DFT results

tetragonal CaVF4 (#109) by r2SCAN+U → electron density of states mass 0.37 m_e, effective density of conduction states at 300 K 5.6e+18 per cm³, distance to the next conduction band of its spin 1.03 eV, distance to the conduction bottom of the other spin 0.36 eV, hole mass 32 m_e, hole density of states mass 20 m_e
monoclinic NaTiSbO5 (#15) by r²SCAN → energy of formation -2.34 eV per atom
La2MnN4 (Pnma) by r²SCAN → net moment 0.14 μB per atom
tetragonal HfTiNi2Cu2Al2 (#115) by r²SCAN → mean Bader basin volume (Hf) 13.2 Å³, mean Bader basin volume (Ti) 9.8 Å³, mean Bader basin volume (Ni) 17.6 Å³, mean Bader basin volume (Cu) 16.1 Å³, mean Bader basin volume (Al) 8.9 Å³
C12H11Cl2HgNO3 (P-1) by r2SCAN+rVV10 → hole mass (at 9° from [10−1]) 13 m_e, hole mass (at 25° from a) 14 m_e, hole mass (at 10° from b) 36 m_e
KCaBr2Cl (Cmcm) by r2SCAN+rVV10 → hole mass (along c) 1.4 m_e, hole mass (along b) 2.3 m_e, hole mass (along a) 3.6 m_e
triclinic C9H10N2O5 (#2) by HSE06 → computed least direct gap 4.63 eV, computed band gap with spin-orbit coupling 4.58 eV
TaTe4 (P4/mcc) by r2SCAN+rVV10 → elastic constant (C11) 91.1 GPa, elastic constant (C12) 24.9 GPa, elastic constant (C13) 12.1 GPa, elastic constant (C33) 103 GPa, elastic constant (C44) 14.5 GPa, elastic constant (C66) 27.1 GPa
rhombohedral La2Ga2Se (#166) by r2SCAN+rVV10 → mean Bader basin volume (La) 23.6 Å³, mean Bader basin volume (Ga) 23.8 Å³, mean Bader basin volume (Se) 33.0 Å³
orthorhombic Au4ICl3 (#35) by r2SCAN+rVV10 → electron mass within layers 0.85 m_e, electron density of states mass 1.1 m_e, effective density of conduction states at 300 K 2.8e+19 per cm³, distance to the next conduction band 0.61 eV, hole mass 0.70 m_e, hole mass within layers 0.47 m_e
rhombohedral Zn5Se4S (#160) by HSE06 → computed band gap 2.46 eV [expt.: ZnS0.2Se0.8 (P63mc): band gap 2.84 eV (nanostructure, UV-vis absorption edge)]
orthorhombic CaMgPt2 (#47) by r²SCAN → interband ε2 (3 eV) 6.7, interband ε2 (5 eV) 5.3